First-principles data

BaMoF<sub>6</sub> (space group No. 166) was studied in r2SCAN, where its a-axis lattice constant equals 7.516 angstrom, its c equals 7.329 angstrom, its crystal density equals 4.825 g/cm3, its mean nearest-neighbor separation equals 2.060 angstrom and its shortest interatomic distance equals 1.957 angstrom.
HgZn2Se2Te (space group P3m1) was studied in HSE06, where its a-axis lattice constant equals 4.249 angstrom, its c equals 10.39 angstrom, its crystal density equals 6.305 g/cm3, its mean nearest-neighbor separation equals 2.520 angstrom and its shortest interatomic distance equals 2.457 angstrom.
Within PBEsol, ScCu<sub>5</sub>Sn<sub>2</sub> (space group No. 123) is found to have an a-axis lattice constant of 4.243 angstrom and a c of 6.677 angstrom.
Within r2SCAN, an Y dopant on a Pt site (Y<sub>Pt</sub>) in tetragonal platinum(II) sulfide (1 in 16) is found to have an a-axis lattice constant of 3.524 angstrom, a c of 6.170 angstrom, an average bond length at the dopant site (4 nearest neighbors) of 2.648 angstrom and a relative variation of the volume per atom of 2.595 %.
Within r2SCAN, a Rh dopant on a Co site (Rh<sub>Co</sub>) (next to 9 Co and 3 Fe) in Fe<sub>2</sub>Co<sub>3</sub>Ni<sub>2</sub> (space group No. 160) (16.7% Rh) is found to have an a-axis lattice constant of 2.524 angstrom, an average bond length at the dopant site (12 nearest neighbors) of 2.573 angstrom and a relative variation of the volume per atom of 3.163 %.
A Na dopant on a Zn site (Na<sub>Zn</sub>) (site 2 of 8) in zinc sulfide (space group No. 156) (1 in 24) was studied in r2SCAN, where its a-axis lattice constant equals 3.822 angstrom, its c equals 25.07 angstrom, its average bond length at the dopant site (4 nearest neighbors) equals 2.607 angstrom and its relative variation of the volume per atom equals 1.233 %.
A Ba dopant on an Ac site (Ba<sub>Ac</sub>) in K<sub>2</sub>AcBiSe<sub>4</sub> (space group No. 10) (1 in 4) was studied in r2SCAN, where its a-axis lattice constant equals 7.683 angstrom, its cell length b equals 4.451 angstrom, its c equals 8.112 angstrom, its average bond length at the dopant site (6 nearest neighbors) equals 3.215 angstrom and its relative variation of the volume per atom equals 0.728 %.
Within r2SCAN, a Se dopant on an As site (Se<sub>As</sub>) (site 1 of 2) in Ga<sub>3</sub>P<sub>2</sub>As (space group No. 146) (1 in 4) is found to have an a-axis lattice constant of 6.781 angstrom, a c of 19.20 angstrom, an average bond length at the dopant site (4 nearest neighbors) of 2.537 angstrom and a relative variation of the volume per atom of 0.968 %.
Within r2SCAN, Ruddlesden-Popper Ba<sub>2</sub>ZrO<sub>4</sub> (space group No. 139) is found to have an a-axis lattice constant of 4.196 angstrom and a c of 13.47 angstrom. When it is measured, a = 4.205, c = 13.587 Å (diffraction).
Within r2SCAN, a Cd dopant on an In site (Cd<sub>In</sub>) in LaNi<sub>2</sub>In (space group No. 51) (1 in 8) is found to have an a-axis lattice constant of 5.253 angstrom, a cell length b of 4.106 angstrom, a c of 7.157 angstrom, an average bond length at the dopant site (4 nearest neighbors) of 2.728 angstrom and a relative variation of the volume per atom of -0.309 %.
Within r2SCAN, a Bi dopant on a Sn site (Bi<sub>Sn</sub>) in antiperovskite Ca<sub>3</sub>SnO (space group No. 221) (12.5% Bi) is found to have an a-axis lattice constant of 4.819 angstrom, an average bond length at the dopant site (12 nearest neighbors) of 3.451 angstrom and a relative variation of the volume per atom of 0.082 %.
Within r2SCAN, a Pb dopant on a Ni site (Pb<sub>Ni</sub>) in wolframite-type nickel molybdate (space group No. 13) (1 in 4) (remark: not the ground state) is found to have an a-axis lattice constant of 4.743 angstrom, a cell length b of 5.747 angstrom, a c of 5.020 angstrom, an average bond length at the dopant site (6 nearest neighbors) of 2.378 angstrom and a relative variation of the volume per atom of 8.706 %.
Within r2SCAN, Ga substituting for Mg (site 1 of 2) in clinopyroxene MgGeO3 (space group C2/c) (1 in 8) is found to have an a-axis lattice constant of 9.601 angstrom, a cell length b of 8.901 angstrom, a c of 5.201 angstrom, an average bond length at the dopant site (6 nearest neighbors) of 2.015 angstrom and a relative variation of the volume per atom of 0.344 %.
IrNi<sub>7</sub> (space group No. 225) was studied in r2SCAN, where its a-axis lattice constant equals 7.088 angstrom.
CuHg<sub>2</sub>GaS<sub>4</sub> (space group No. 82) was studied in r2SCAN, where its a-axis lattice constant equals 5.665 angstrom and its c equals 10.96 angstrom.
Within r2SCAN, ScGa<sub>5</sub>Al<sub>2</sub>N<sub>8</sub> (space group No. 8) is found to have an a-axis lattice constant of 21.39 angstrom, a cell length b of 3.201 angstrom and a c of 5.560 angstrom.